DFT results

trigonal tellurium(0001) surface (P3121), film thickness 21.8 Å by PBEsol+SOC => workfunction 4.8 eV [measured: Te (A8, P3121): work function = 4.73 eV (thermionic)]
bcc Fe (Im-3m), (001) surface, 14.2 Å film by LDA => workfunction 3.8 eV [measured: work function = 4.67 eV ((001) face)]
TaNbS2Te2, nanosheet by HSE06 (remark: doubtful) => workfunction 5.3 eV
NbRu2Al (Fm-3m), (110) surface, 4.3 Å film by vdW-DF-cx => workfunction 4.5 eV
Al2NP(10-10) surface (R-3m), film thickness 5.4 Å by PBEsol => workfunction 4.7 eV
LaIr2As2(1 0 0) surface (P4/nmm), film thickness 8.7 Å by PBE => workfunction 4.0 eV
MoNbAs2(10-10) surface (P-3m1), film thickness 11.5 Å by PBE => workfunction 4.6 eV
delafossite PdCoO2(11-20) surface, film thickness 7.0 Å by PBE => workfunction 4.5 eV [measured: PdCoO2 (R-3m): work function = 7.8 eV (single crystal, (0001) face, scanning tunnelling microscopy)]
Pd2GeSi(1 0 0) surface (Pmn21), film thickness 7.0 Å by PBEsol => workfunction 4.6 eV
HfSnSe4, In atom occupying a Sn lattice site in a sheet, doped with 25% indium by rSCAN => workfunction 6.3 eV
ZrNiGe2(1 0 0) surface (Pmn21), film thickness 3.9 Å by RPBE => workfunction 4.1 eV
aluminium diboride, (11-20)-cut slab, ca. 8 Å thick, outermost aluminum exchanged for tungsten by SCAN => workfunction 5.2 eV
Ti4S4TeSe3, nanosheet by PBEsol (remark: doubtful) => workfunction 5.4 eV
MnCoS2(10-10) surface (P-3m1), film thickness 5.7 Å by PBE => workfunction 5.0 eV
metallic silver(1 1 0) surface (Fm-3m), film thickness 17.6 Å by LDA => workfunction 4.6 eV [measured: work function = 4.52 eV (single crystal, (110) face, photoelectric)]
Li3As (Pm-3m), (111) surface, 6.8 Å film by PBEsol => workfunction 3.8 eV
ZnSnBr6, Al atom occupying a Sn lattice site in a sheet, 1 in every 4 substituted by PBE+D3(BJ) => workfunction 7.0 eV
ScPdSb, (110)-cut slab, film thickness ~9 Å, plane indexed on the ordered lattice, Cd replacing the outermost Sb atoms by PBE => workfunction 3.9 eV
Zr2Ga (I4/mcm), (100) surface, 13.2 Å film by r2SCAN => workfunction 3.1 eV
zirconium diphosphide(0 1 0) surface (Pnma), film thickness 7.0 Å by r²SCAN+rVV10 => workfunction 4.5 eV
VPtSi(1 1 0) surface (F-43m), film thickness 6.1 Å by PBEsol => workfunction 4.7 eV
TiRuO4(1 0 0) surface (P-421m), film thickness 7.0 Å by PBEsol => workfunction 6.3 eV
PtZnSn2 (P-3m1), (10-10) surface, 15.2 Å film by r2SCAN => workfunction 4.4 eV
δ′-dititanium nitride(0 0 1) surface, film thickness 8.9 Å by LDA => workfunction 3.8 eV